compound	symmetry	case	theory	result	measured
LaPdCuSi2	I-4m2	(101) surface	r2SCAN	surface energy 1.5 J m⁻²	-
KCd11(CN2)12	C2/m	(101) face	r2SCAN	work function Φ 5.2 eV	-
V3GaN	Cmcm	(131) face	PBEsol	surface energy 2.4 J m⁻²	-
Li2PdGe	F-43m	-	r2SCAN+rVV10	crystallographic density Dx 5.93 g/cm^3; ΔE vs. competing phases -14 meV/atom; E_coh 3.47 eV/atom; electronic DOS g(EF) 0.33 per eV per atom	-
Ta2Te3	C2/m	-	LDA	shear modulus 28 GPa; E 69 GPa	-
NiAs-type NbS	P6_3/mmc	-	r2SCAN+rVV10	shear modulus 106 GPa; E 268 GPa	-
Bi2TeO6	Cmce	niobium atom occupying a tellurium lattice site (Nb(Te))	r2SCAN, against HSE06's band edges	donor ionisation energy (EC − ED) 2.19 eV; acceptor energy level EA measured from the top of the valence band 0.65 eV; energy separation between the deepest defect level and the nearest band edge 0.65 eV	-
GdNb2O6	P-1	-	r2SCAN+rVV10	average volume per atom 14 Å^3/atom	-
ScMoO3	R-3	-	r2SCAN+U	formation enthalpy -2.9 eV/atom	-
BaCoO2	P3_121	(10-13) face	r2SCAN+rVV10	surface energy 0.8 J m⁻²	-
Ni5HfO4(BO3)2	Pnma	neutral O vacancy, O-rich	r2SCAN+U	energy of formation 5.4 eV	-
Ag4TeSe5	P-1	-	r2SCAN+rVV10	shear modulus 7 GPa; E 21 GPa	-
VNiB	Cmcm	-	r2SCAN	elongation of the Wulff polyhedron 1.01; degree of flatness of the equilibrium particle shape 1.01; largest {hkl} Wulff area fraction 40 %; area-averaged γ of the equilibrium crystal shape (ECS) 3.033 J m⁻²; energy of formation of a 5 nm nanocrystal -0.347 eV/atom; sphericity (Wulff construction) 0.94	-
pyrochlore La2Hf2O7	-	-	the study of doping limits (r2SCAN, against HSE06's band edges)	depth of the n-type pinning level below the bottom of the conduction band 0.80 eV; p-type Fermi level limit above Ev 1.18 eV	-
Fe4CoSiB2	I4/mcm	-	r2SCAN	formation enthalpy -0.2 eV/atom	-
Ba4Sb2O	I4mm	-	r2SCAN+rVV10	average volume per atom 36 Å^3/atom	Ba4Sb2O (I4/mmm): volume 33.55 Å³/atom (diffraction)